Simulation summary

hcp rhenium, +1% biaxial strain in the (11-20) plane | GGA-PBE | DOS near EF (about ±0.2 eV) 0.811 states/eV per atom | E_strain 5.988 meV atom⁻¹ | mean in-plane normal stress in the tension-positive convention 6.602 GPa
AsIn2Sb [P-4m2], at 1.5 GPa | GGA-PBE | volume change -3.251 %
MoReSe8W2 [P3m1], +1% uniaxial strain along [1-100] | PBE+D3(BJ) | net magnetization 0.03 Bohr magnetons per atom
HfSe4Zr [P-4m2] | GW (G₀W₀@PBE) | calculated band-gap energy 0.77 eV
MoS8W3 [P-6m2] | GFN1-xTB (tight binding) | hole effective mass (harmonic mean over directions) 0.703 m_e
MgZnO2 [Cm], -1.5% biaxial strain in the (001) plane | rigid-ion Morse (force field) | E_strain 2.602 meV atom⁻¹ | mean in-plane normal stress in the tension-positive convention -2.371 GPa
CdO2Zn [Pmc2_1], +3% uniaxial strain along [001], other dimensions held | GGA-PBE (remark: doubtful: the gap is so narrow that the bands may be crossed or inverted) | calculated minimum direct energy gap 0.085 eV
B2 CoFe | r2SCAN+rVV10 | elastic stiffness c12 149.6 GPa | elastic stiffness c44 151.7 GPa | largest atomic spin magnetic moment 3.078 μB | Poisson's ratio νH in the Hill approximation 0.257 | isotropic aggregate VP 6.541 km/s | S-wave velocity of the polycrystalline material 3.739 km/s [experimental value: ordered moment = 2.9 μB (for Fe)]
NbSi2Zr [Pm] | MACE-MPA-0 (machine-learned potential) | softest optical mode frequency at q = 0 (negative if unstable) 83.61 cm^-1
O9TeW2 [P-3m1] | GGA-PBEsol | formation energy from the elements -1.76 eV atom⁻¹
AgAsO4Rb2 [P2_1/m] | revTPSS | calculated minimum direct energy gap 1.604 eV
copper(I) oxide (Cu2O) [Pn-3m] | MS2 | calculated minimum direct energy gap 0.695 eV [experimental value: band gap = 2.17 eV (cuprite)]
cubic zinc sulphide, +1.2% shear strain between [001] and [110] | PBE+D4 | E_strain 0.448 meV atom⁻¹ | τ_shear 0.629 GPa
CoFe2Pt [P2/m], on the lattice of Fe2CoNi | LDA | DOS near EF (about ±0.2 eV) 1.343 states/eV per atom | average band velocity magnitude at EF 2.526 10⁵ m/s | spin polarisation near the Fermi level -26.67 % | largest atomic spin magnetic moment 2.262 μB
Ge2HfSi2Ta [C2] | SevenNet-0 (machine-learned potential) | cell volume per atom 16.2 Å^3/atom
InGa2N3 [C222] | GGA-PBEsol | softest optical mode frequency at q = 0 (negative if unstable) 121.4 cm^-1
CHf3N2 [Fmmm] | r2SCAN+rVV10 | DOS near EF (about ±0.4 eV) 0.210 states/eV per atom
W3MoSe2Te6 [Pm], -3% biaxial strain in the (001) plane | LDA | DOS near EF (about ±0.4 eV) 0.285 states/eV per atom
MoNi6Si6 [P6/mmm] | PET-OMat-S (machine-learned potential) | softest optical mode frequency at q = 0 (negative if unstable) -60.29 cm^-1
tungsten disulfide (WS2), freestanding sheet, +3% uniaxial strain along a shortest lattice vector | rSCAN | VBM depth below vacuum 5.90 eV
La2NiAlO6 [P4/mmm] | GGA-PBE | net magnetization 0.03 Bohr magnetons per atom
PtPdSe4 [P21/c] | HSE06@PBE | calculated minimum direct energy gap 1.281 eV
HfO6Pb2Sn [I4mm] | GGA-PBEsol (remark: without LO-TO splitting) | highest optical phonon frequency at Γ 801 cm^-1
PdSn [P63/mmc] | r²SCAN | cell volume per atom 20.2 Å^3/atom [experimental value: PdSn (Pnma): volume = 18.74 Å³/atom (diffraction)]
Se8Si3Sn [P-4] | PET-MAD-S 1.6 (machine-learned potential) | cell volume per atom 27.6 Å^3/atom
hexagonal tungsten mononitride [P-6m2], -2.25% biaxial strain in the (0001) plane | PET-OMAD-S (machine-learned potential) | softest optical mode frequency at q = 0 (negative if unstable) 432.5 cm^-1
Ba2MnO6Ta [P4/mmm] | revTPSS | calculated band-gap energy 0.00 eV
Nb2S4SeTe3W2, freestanding sheet | GGA-PBEsol | DOS near EF (about ±0.2 eV) 0.667 states/eV per atom
GaInSSe, freestanding sheet, +2.4% uniaxial strain in its plane, at right angles to a shortest lattice vector | HSE06@PBE (remark: doubtful) | VBM depth below vacuum 6.59 eV
Al4Co [C2/m], at 10 GPa | LDA | cell volume per atom 12.8 Å^3/atom
face-centered cubic molybdenum | PET-OMat-S (machine-learned potential) (remark: doubtful: the cell is unstable against strain in DFT) | elastic stiffness c11 136.1 GPa | elastic stiffness c12 280.6 GPa | elastic stiffness c44 -14.20 GPa
PbSi7 [Pm] | r²SCAN | Voigt–Reuss–Hill shear modulus 52.38 GPa | Young's modulus (Voigt–Reuss–Hill average) 129.4 GPa | Poisson's ratio νH in the Hill approximation 0.236 | isotropic aggregate VP 6.321 km/s | S-wave velocity of the polycrystalline material 3.717 km/s | Debye temperature ΘD from the average sound velocity 437.0 K